At the PBEsol level, mercury telluride (#136) shows a volume of 37 Å³ per atom. Experiment gives HgTe (F-43m) a volume of 34.01 Å³/atom (diffraction).

At the TM level, ScTi2Al4 (#139) shows a volume of 17 Å³ per atom.

According to PBEsol, K2PtS2 (Cmc21) has a volume of 24 Å³ per atom. In experiments on K2PtS2 (Immm), the volume is 23.82 Å³/atom (diffraction).

According to MEAM (force field), Si5C (I-4m2) (+1.5% biaxial strain in the (001) plane) has a volume of 17 Å³ per atom.

According to PBEsol, HfMoCN (#157) has a volume of 12 Å³ per atom.

According to HSE06, Au3ZnGa2 (P4/mmm) has a volume of 17 Å³ per atom.

At the r2SCAN level, LiAlSnPbO6 (#146) shows a volume of 11 Å³ per atom.

At the PBEsol level, Ca2YMg3 (#123) shows a volume of 29 Å³ per atom.

According to optPBE-vdW, PtSSe (C2/m) (+1.2% biaxial strain in the (100) plane) has a volume of 23 Å³ per atom.

According to PET-OMAD-S+D3(BJ) (machine-learned potential), Al3P2Sb (P3m1) (-1.6% uniaxial strain along [11-20]) has a volume of 22 Å³ per atom.

At the PET-OMat-S (machine-learned potential) level, Ga2AlP2As (I-4m2) (at 3 GPa) shows a volume of 21 Å³ per atom.

At the LDA level, zirconium monogermanide (#216) shows a volume of 27 Å³ per atom.

At the r2SCAN level, ordered TaZr0.5Ti0.5Si (#12) shows a volume of 17 Å³ per atom.

At the r²SCAN+D3(BJ)-ATM level, NbIr3 (Pm-3m) shows a volume of 15 Å³ per atom. Experiment gives it a volume of 14.75 Å³/atom (diffraction).

At the PET-OMat-S (machine-learned potential) level, Ta2W2MoN5 (P3m1) shows a volume of 11 Å³ per atom.

According to r2SCAN, BeCdSe2 (#8) ((010) biaxial strain, ε = -1.5%) has a volume of 22 Å³ per atom.